compound, space group, theory, cell volume per atom [Å^3/atom], observed
cesium dysprosium cadmium selenide (CsDyCdSe3), "Cmcm, #63", vdW-DF-cx, 30.5, "volume 31.00 Å³/atom (153 K, diffraction)"
pseudo-hollandite Cr5TlSe8, -, optB88-vdW, 21.0, volume 20.76 Å³/atom (diffraction)
B2 RhGa, Pm-3m, revPBE+D3, 13.3, volume 13.55 Å³/atom (diffraction)
orthorhombic silver chromate, -, MS2, 13.7, volume 13.99 Å³/atom (diffraction)
cesium carbonate (Cs2CO3), "P2_1/c, #14", PBEsol, 20.9, volume 21.21 Å³/atom (diffraction)
boron suboxide (B6O), "R-3m, #166", LDA, 7.1, volume 7.34 Å³/atom (diffraction)
rock-salt RbCl, Fm-3m, PBE, 37.6, volume 35.63 Å³/atom (diffraction)
titanium silicon carbide (Ti3SiC2), "P6_3/mmc, #194", revPBE+D3, 11.4, volume 11.89 Å³/atom (diffraction)
Sc-Ni compound ScNi2, "Fd-3m, #227", r2SCAN, 13.4, volume 13.84 Å³/atom (diffraction)
thorium oxyselenide (ThOSe), "P4/nmm, #129", SCAN, 19.1, volume 19.10 Å³/atom (diffraction)
bismuthinite (Bi2S3), Pnma, PBE0, 26.1, volume 25.36 Å³/atom (diffraction)
tetragonal BaC2, I4/mmm, vdW-DF2, 24.2, -